## PuFeAl4 (Pmma), (101) surface
DFT-r2SCAN results
E_surf: 1.56 J/m²

## rhombohedral CMgN2 (No. 166)
DFT-HSE06 results
remark: or more
smallest HSE06-calculated vertical energy difference between the electron band and the next band near the CB edge: 3 eV

## triclinic GeSi7Ti4 (010) surface (No. 2)
BEEF-vdW, on RPBE's structures results
energy of adsorption Ead of hydrogen at the BEEF-vdW level: -0.13 eV
energy of adsorption Ead of sulfur at the BEEF-vdW level: -1.72 eV
ΔE_H* − ΔE_S* from BEEF-vdW: 1.59 eV

## orthorhombic N4WZn3 (No. 31)
HSEsol results
magnetization M: 0.00 μB/atom

## LuGaO3 (P63cm)
an optimally tuned hybrid with spin-orbit coupling results
theoretical band gap: 5.51 eV

## Ga2Ti5N3 (R-3m), interstitial Zn
DFT-r2SCAN results
binding energy of a single interstitial Zn atom: -1.53 eV
voltage for inserting one zinc atom: -0.76 V
ΔV_rel(Zn_i): 11.3 Å^3
change in total magnetization of the cell upon insertion of one Zn atom: 0.00 μB

## tetragonal Mg3N4SiSr (No. 88)
DFT-r2SCAN results
volume: 12.5 Å3/atom
experimental value: volume 12.40 Å³/atom (293 K, diffraction)

## monoclinic F7HfLa (No. 4)
DD-RSH-CAM with spin-orbit coupling results
theoretical band gap: 13.47 eV

## monoclinic Bi4MoO18Si5 (No. 6)
DFT-HSE06 results
theoretical band gap: 3.12 eV

## V3Sb4 (C2/m)
DFT-r2SCAN results
E_f: -0.14 eV per atom

## orthorhombic AsTe3Y4 (No. 65), compare: mixture
PBEsol against the same mixture relaxed again results
PBEsol decomposition energy ΔE_decomp (compound minus competing-phase mixture): 21 meV atom⁻¹

## orthorhombic P2S6Tl2 (No. 71)
DFT-r2SCAN results
volume: 25.6 Å3/atom
experimental value: volume 24.65 Å³/atom (diffraction)